Simulation summary

According to DFT (PBE), tetragonal Mo6 Ta1 Ti1 in P4/mmm (at a pressure of 3 GPa) has a ΔV/V of -1.252 %. According to DFT (PBE), Sc4GeO8 in C2/m has an E$_f$ of -3.0 eV per atom. At the DFT (PBEsol) level, LaYH6O6 in P-6 (+1.2% biaxial strain in the (0001) plane) shows a directional harmonic mean hole mass ⟨1/m$_h$*⟩⁻¹ of 1.003 mₑ, an energy relative to the unstrained structure of 0.840 meV/atom and a half-trace of the in-plane stress tensor (compression negative) of 1.285 GPa. According to vdW-DF-C09, cubic Ag1 Pb1 in Pm$\bar{3}$m has a computed electronic band gap of 0.0 eV. According to r2SCAN meta-GGA, monoclinic Ge3 N8 Sn3 in C2 has a V/N of 13 Å³/atom. According to PET-OMat-S (machine-learned potential), Pt12ZnAl3 in P4/mmm (remark: without LO-TO splitting) has a highest phonon wavenumber at q = 0 (without LO–TO splitting) of 251 cm⁻¹. According to rSCAN, SrSn3Te4 in Pm-3m has a computed smallest valence-to-conduction band gap at the same k-point of 0.365 eV. At the r2SCAN meta-GGA level, monoclinic Ag1 Co1 O6 Si2 in C2/c shows a maximum local spin moment of 2.860 μB. At the PET-OMat-S (machine-learned potential) level, tetragonal Ba3 Fe2 O6 in I4/mmm shows a second-order elastic constant C$_{44}$ of 42.67 GPa, a Poisson's ratio (Hill) of 0.289, a v$_L$ (polycrystal) of 5.137 km s⁻¹, a polycrystalline shear wave velocity of 2.799 km s⁻¹ and a Debye temperature from elastic constants of 366.7 K. According to rev-vdW-DF2, trigonal Al1 B5 N4 P2 in P3m1 has a computed smallest valence-to-conduction band gap at the same k-point of 0.993 eV. At the GLLB-SC level, trigonal Mg1 O6 Zn5 in P3m1 shows a computed electronic band gap of 2.6 eV. According to DFT (PBE), orthorhombic magnesium fluoride in Pnma has a V/N of 11 Å³/atom. In the lab, MgF2 (P42/mnm) shows a volume of 10.88 Å³/atom (diffraction). At the MACE-MPA-0 (machine-learned potential) level, cubic Al1 S8 V4 in F$\bar{4}$3m (+3.38% shear, axes [001] and [110]) shows an energy relative to the unstrained structure of 2.975 meV/atom and a stress in shear of 1.609 GPa. At the DFT (PBEsol) level, CsKNb2O6 in P4/mmm (remark: without LO-TO splitting) shows a highest phonon wavenumber at q = 0 (without LO–TO splitting) of 774 cm⁻¹. At the DFT (PBE) level, rhombohedral Fe2 Hf1 O6 Sr1 in R3 (+1% (0001) biaxial strain) shows a directional harmonic mean hole mass ⟨1/m$_h$*⟩⁻¹ of 3.127 mₑ, a maximum local spin moment of 3.740 μB, an energy relative to the unstrained structure of 1.992 meV/atom and a half-trace of the in-plane stress tensor (compression negative) of 2.827 GPa. According to r2SCAN meta-GGA, monoclinic B3 Ir2 in C2/m (-0.75% uniaxial deformation along [001]) has an a-axis lattice constant of 10.46 Å, a b of 3.176 Å, a unit cell dimension c of 6.096 Å, a ρ of 13.68 g/cm^3, an average nearest-neighbor distance ⟨d$_{NN}$⟩ of 2.012 Å and a shortest B nearest-neighbour distance of 1.826 Å.